First-principles data

Within r²SCAN+D3(BJ), monoclinic TiMo3Se5Te3 in Cm, No. 8 is found to have a lattice constant a of 27.75 angstrom, a cell parameter along the b axis of 3.335 angstrom, a c-axis lattice parameter of 5.999 angstrom, a ρ_calc of 6.802 g cm⁻³, an average nearest-neighbor distance ⟨d_NN⟩ of 2.579 angstrom and a β angle of the conventional unit cell of 101.8 deg.
Within DFT (PBEsol), cubic Ta3VMn4Co8 in Pm-3m, No. 221 (biaxial ε_∥ = +0.5%, (111) plane) is found to have a lattice constant a of 5.838 angstrom, a ρ_calc of 10.73 g cm⁻³, an average nearest-neighbor distance ⟨d_NN⟩ of 2.494 angstrom, a shortest bond length from Co to its first coordination sphere of 2.463 angstrom, a d_max from Co to its first coordination shell of 2.982 angstrom and a strain component in the direction normal to (111) of -0.368 %.
In experiments on HfRu (Pm-3m), a = 3.225 Å (diffraction). CsCl-type HfRu was studied in DFT (r2SCAN), where its lattice constant a equals 3.225 angstrom, its ρ_calc equals 13.84 g cm⁻³, its average nearest-neighbor distance ⟨d_NN⟩ equals 2.793 angstrom, its shortest bond length from Hf to its first coordination sphere equals 2.793 angstrom and its d_max from Hf to its first coordination shell equals 2.793 angstrom.
monoclinic Sr3Fe2Ge4O14 in C2, No. 5 was studied in PBE+U, where its lattice constant a equals 14.73 angstrom, its cell parameter along the b axis equals 8.197 angstrom, its c-axis lattice parameter equals 5.245 angstrom and its β angle of the conventional unit cell equals 92.00 deg.
Within DFT (r2SCAN), rhombohedral ordered Cd0.375Zn0.625Te in R3m, No. 160 (pressure: 1.5 GPa) is found to have a lattice constant a of 4.383 angstrom, a c-axis lattice parameter of 86.69 angstrom, a ρ_calc of 5.819 g cm⁻³, an average nearest-neighbor distance ⟨d_NN⟩ of 2.662 angstrom, a shortest bond length from Te to its first coordination sphere of 2.617 angstrom and a d_max from Te to its first coordination shell of 2.792 angstrom.
Measurements on RbPrSe2 (R-3m) at ambient pressure find a = 4.352, c = 23.655 Å (153 K, diffraction). Within DFT (PBEsol), rhombohedral RbPrSe2 in R-3m, No. 166 (pressure: 2 GPa) is found to have a lattice constant a of 4.234 angstrom, a c-axis lattice parameter of 23.20 angstrom, a ρ_calc of 5.316 g cm⁻³, an average nearest-neighbor distance ⟨d_NN⟩ of 3.020 angstrom, a shortest bond length from Se to its first coordination sphere of 2.911 angstrom and a d_max from Se to its first coordination shell of 2.911 angstrom.
Within DFT (r2SCAN), orthorhombic Cr3Al2B2 in Cmmm, No. 65 (biaxial ε_∥ = +1%, (001) plane) (remark: not the ground state) is found to have a lattice constant a of 2.963 angstrom, a cell parameter along the b axis of 17.29 angstrom, a c-axis lattice parameter of 2.936 angstrom, a ρ_calc of 5.114 g cm⁻³, an average nearest-neighbor distance ⟨d_NN⟩ of 2.152 angstrom and a shortest bond length from Al to its first coordination sphere of 2.275 angstrom.
In experiments on CaMnF6 (LiSbF6 type, R-3), the density is 3.07 g/cm³ (powder, X-ray density). Within DFT (PBEsol), trigonal CaMnF6 in P312, No. 149 is found to have a lattice constant a of 5.089 angstrom, a c-axis lattice parameter of 4.828 angstrom, a ρ_calc of 3.205 g cm⁻³ and an average nearest-neighbor distance ⟨d_NN⟩ of 1.868 angstrom.